Computed values

formula & space group & case & experimental value & theory & remark & result \\
\hline
FeAuBi4 & P2/m & - & - & r2SCAN & - & magnetization M 0.31 μB per atom \\
eta-AuSn4 & No. 68 & uniaxially strained by +1.2% along [100] & unstrained AuSn4 (Aea2): volume 24.84 Å³/atom (diffraction) & PBEsol & - & volume per atom 25.0 Å³ per atom \\
Na4Li4HfZrO8 & P-1 & - & - & PBEsol & - & average electron effective mass 0.57 m_e \\
KRb3I4 & No. 65 & - & - & CAM-B3LYP & - & calculated band-gap energy 7.59 eV \\
Sb2InSn & No. 65 & - & - & PBEsol & - & density 7.117 g/cm^3; average nearest-neighbor distance 3.015 angstrom; cell parameter a 6.030 angstrom; unit-cell parameter b 6.095 angstrom; unit-cell parameter c 6.058 angstrom; mean Sb-site bond distance (CN = 11) 3.597 angstrom \\
Ir3CuZn4 & No. 63 & - & - & BEEF-vdW & - & electronic density of states near the Fermi level (within about 0.4 eV) 0.421 states/eV per atom \\
BSiAsN4 & No. 146 & - & - & PET-OMat-S (machine-learned potential) & - & Hill-averaged shear modulus GH 75.44 GPa; Hill Young's modulus EH 198.5 GPa; C11 368.9 GPa; C12 96.05 GPa; C13 96.56 GPa; C33 303.9 GPa \\
ScCr2Ge2 & No. 139 & - & - & HSE06 & doubtful: the cell is unstable against strain in DFT & bulk modulus B 92 GPa \\
InAlCl6 & No. 5 & uniaxially strained by +1.5% along [100] & - & r2SCAN+rVV10 & - & threshold energy for strong absorption (10 per micrometer) 4.713 eV; reflectance at 589 nm 9.503 %; n at 589 nm 1.891; 589 nm extinction coefficient 0.000; n at 193 nm 2.105; 193 nm extinction coefficient 0.281 \\
ScSF & Pmmn & - & - & TPSS & - & average electron effective mass 1.91 m_e \\
TaAu8 & No. 139 & - & - & PBEsol & - & electronic density of states near the Fermi level (within about 0.2 eV) 0.396 states/eV per atom \\
AlB4N3As2 & No. 160 & - & - & GFN1-xTB (tight binding) & without LO-TO splitting & highest-frequency Γ mode without LO–TO splitting 1021 cm^-1 \\
Ni3AgSn2Sb & Cm & -3% biaxial strain in the (100) plane & - & MACE-MPA-0 (machine-learned potential) & - & volume per atom 17.5 Å³ per atom \\
BeAg2PbTe4 & No. 40 & - & - & PET-MAD-S 1.6 (machine-learned potential) & - & formation energy from the elements -0.18 eV per atom \\
Hf6MnAsP & No. 174 & ↑↓↑↓ spin stacking of (10-11) planes & - & optPBE-vdW & doubtful & magnetization M 0.00 μB per atom \\
PbTiGeO5 & No. 15 & at a pressure of 4 GPa & - & PBEsol & - & volume per atom 12.5 Å³ per atom \\
Ba4AsTe2I & I4/mmm & - & - & r2SCAN & - & average electron effective mass 0.37 m_e \\
HfNiSi3 & Cmmm & - & - & HSE06 & - & calculated band-gap energy 0.00 eV \\
Nb2O5 & No. 12 & applied [100]–[010] shear of +2.25% & unstrained Nb2O5 (phase not stated): electron mass 3 m_e (density-of-states) & rSCAN & - & average electron effective mass 0.75 m_e \\
Co3NiIn12 & No. 38 & at a pressure of 6 GPa & - & PBEsol & - & volume per atom 18.9 Å³ per atom \\
Hg3GeS2Se2 & No. 65 & - & - & LDA & - & electronic density of states near the Fermi level (within about 0.2 eV) 0.295 states/eV per atom \\
Ta4VFe & No. 12 & - & - & SevenNet-0 (machine-learned potential) & - & volume per atom 16.2 Å³ per atom \\
AgZnNbO4 & No. 82 & +1.5% biaxial strain parallel to (001) & - & PBEsol & - & average electron effective mass 0.61 m_e \\
Pb2CdCl6 & No. 162 & - & - & rev-vdW-DF2 & - & formation energy from the elements -1.24 eV per atom \\